First-principles data

compound, space group, method, volume [Å³/atom], measured
RbGaMoI7, Cmc2_1, r2SCAN+rVV10, 39.4, -
LiTlHgSe2, I-4m2, r2SCAN+rVV10, 24.9, -
Rb2KLuF6, Fm-3m, r2SCAN, 19.7, -
CuZn2AlSe4, P-42c, r2SCAN+rVV10, 21.9, -
Ca3FeIrO6, R-3c, r2SCAN, 11.9, -
SmYSb, I4/mmm, r2SCAN, 29.3, -
Fe2AsS3, Pm, r2SCAN, 14.2, -
Cs2LiVS4, Fddd, PBE, 32.3, volume 29.98 Å³/atom (diffraction)
Np3Ir3Ga8, Imm2, r2SCAN, 18.0, -
SmPdSn, P-62m, PBE, 22.9, SmPdSn (Pnma): volume 22.48 Å³/atom (diffraction)
PaRhP, P-3m1, r2SCAN, 18.4, -
NO3Cl, P2_12_12_1, r2SCAN+D4, 15.5, -
LaIr3Zn4, P4/mmm, PBE, 18.6, -
InAl2AsP2, Cmc2_1, HSEsol, 22.4, -
Sr2MnSF4, P6_3/mmc, r2SCAN+U, 17.6, -
Ni2ZnAl, Fm-3m, r2SCAN, 11.7, -